formula  space group  system  method  remark  result  expt.
Mg6PbO8  Fm-3m  -  MACE-MPA-0 (machine-learned potential)  -  G_H 75.67 GPa; Hill Young's modulus E_H 187.5 GPa; elastic stiffness coefficient c11 186.8 GPa; elastic stiffness coefficient c12 86.20 GPa; elastic stiffness coefficient c44 99.49 GPa; ν_H 0.239  -
RbLiZnTe2  I-4m2, #119  -  DFT-PBEsol  -  static k value 11.4  -
RaAs2O6  P-31m, #162  [1-100] axis strained uniaxially by +0.8%  DFT-r2SCAN  -  elastic strain energy 0.451 meV per atom; longitudinal stress in uniaxial tension (+) or compression (−) 1.498 GPa  -
2H-LiTaSe2  -  -  optB88-vdW  -  formation enthalpy -1.05 eV atom⁻¹  -
Ca2AuP  R3m, #160  -  LC-ωPBE+SOC  -  minimum optical phonon frequency ω_min at the Γ point (imaginary modes negative) 64.04 1/cm  -
ordered GaTe0.5S0.5  P-6m2, #187  P3m1 ordering, 0% unlike pairs  rev-vdW-DF2  -  mean atomic volume 26.1 A^3/atom  -
K2TeBrCl5  I4mm  -  PET-OMat-S (machine-learned potential)  -  mean atomic volume 33.0 A^3/atom  -
In3AlO6  Cmc21  -  M06-SX  -  calculated direct gap E_g,dir 2.851 eV  -
Zr2TiS2Se4  P3m1, #156  -  rVV10  -  formation enthalpy -1.35 eV atom⁻¹  -
Sc3Au2Ga4  C2/m  -  r2SCAN-L  doubtful: it includes the strain energy of another functional's geometry  formation enthalpy -0.66 eV atom⁻¹  -
Lu6Se5  C2/m, #12  +0.8% biaxial strain parallel to (001)  SOGGA  -  calculated band gap 0.00 eV  -
K2CuCl3  I4/mmm, #139  -  MACE-MPA-0 (machine-learned potential)  -  formation enthalpy -1.39 eV atom⁻¹  -
Na2BaSiSe4  I-42m, #121  -  HSE12s  -  calculated band gap 3.20 eV  -
K6OSe2  P-3m1  -  DFT-HSE06  -  lattice constant a 7.406 Å; c-axis length 5.521 Å; density 2.587 g/cm^3; average distance from each atom to its closest neighbor 2.758 Å; minimum distance from K to its nearest neighbors 2.578 Å; longest K–X distance (X = first-shell neighbor) 2.578 Å  -
ZrScGa4  P6/mmm, #191  -  RPA@r2SCAN  -  formation enthalpy -0.53 eV atom⁻¹  -
Al3Y3AgCuHg  P-6  -  DFT-r2SCAN  -  mean atomic volume 20.9 A^3/atom  -
SnHgS2  P-3m1, #164  -  B1WC  -  calculated direct gap E_g,dir 1.370 eV  -
NaCaSb  F-43m  -  DFT-PBEsol  -  electron effective mass 0.54 mₑ  -
FePt4Zn  P4/mmm, #123  -  DFT-r2SCAN  without LO-TO splitting  maximum zone-center phonon frequency (no LO-TO splitting) 258 1/cm  -
Nb3Cu  Pm-3n  on the lattice of Nb3Au  PET-OMat-S (machine-learned potential)  -  bulk modulus B_0 127 GPa  -
Cu8Sn3  C2/m, #12  -  DFT-r2SCAN  -  D(E) averaged from about 0.4 eV below to about 0.4 eV above E_F 0.290 states/eV per atom; G_H 21.88 GPa; Hill Young's modulus E_H 61.72 GPa; ν_H 0.410; polycrystalline longitudinal sound velocity 3.991 km/s; transverse acoustic velocity v_T in polycrystalline form 1.555 km/s  -
HfTi2Zn2Al2  Cm, #8  Cm ordering, 70% unlike pairs  r2SCAN+SOC  doubtful: it includes the strain energy of another functional's geometry  formation enthalpy -0.35 eV atom⁻¹  -
CO2  Pbcn, #60  -  r2SCAN+D3(BJ)  -  relative energy vs. the P42/mnm polymorph 4.55 meV per atom  -
HgPb3S3Se  R3m, #160  -  DFT-PBEsol  doubtful  electron effective mass 0.22 mₑ  -
HoSCl  Pmmn, #59  at 2 gigapascals  rev-vdW-DF2+SOC  -  total magnetic moment per atom 1.29 μ_B/atom  -
CsIO3  R3m  -2.4% biaxial strain in the (0001) plane  BLYP  -  calculated band gap 2.48 eV  unstrained CsIO3 (R3m): band gap = 4.2 eV (powder)
AlPSSe3  P1, #1  -  TASK  doubtful  hole eff. mass (directional harmonic avg.) 1.011 mₑ  -
MnAu2Ga  Fm-3m, #225  using the MnRh2Ga cell parameters  MACE-MPA-0 (machine-learned potential)  -  elastic stiffness coefficient c11 265.3 GPa; elastic stiffness coefficient c12 276.6 GPa; elastic stiffness coefficient c44 105.7 GPa  -
Sn5Pb3Si2  Imm2, #44  (010) biaxial strain, ε_∥ = -4.5%, ε_⊥ = 0  DFT-PBEsol  -  D(E) averaged from about 0.2 eV below to about 0.2 eV above E_F 0.152 states/eV per atom; elastic strain energy 43.98 meV per atom; mean in-plane stress σ_∥ (positive = tensile) -5.140 GPa  -
V4Pd5Pt3  C2  -  SOGGA  -  mean atomic volume 13.8 A^3/atom  -
Ag2HgSiSTe3  Cm, #8  -  revPBE0  -  mean atomic volume 30.7 A^3/atom  -
Li3NpO4  Fmmm  -  DFT-r2SCAN  -  mean atomic volume 10.4 A^3/atom  -